DFT results

Formula & Symmetry & System & Method & Remark & Result & measured \\
\hline
NbIr2BiS8 & Pmn21 & - & PET-MAD-S 1.6+D3(BJ) (machine-learned potential) & - & lowest optical phonon at the zone centre (negative if imaginary) 20.45 cm⁻¹ & - \\
NbTaLi2O6 & R-3 & +1% uniaxial strain along [11-20], other dimensions held & HSE06@PBE & - & calculated band gap 4.8 eV & - \\
tetragonal perovskite BTO & - & - & MACE-MPA-0+D3(BJ) (machine-learned potential) & without LO-TO splitting & highest zone-center phonon 521 cm-1 & highest zone-centre phonon 520 cm⁻¹ (tetragonal perovskite, powder, 300 K, Raman spectroscopy) \\
Al4NP2As & R3m & - & GFN1-xTB (tight binding) & - & elastic constant C44 26.08 GPa & - \\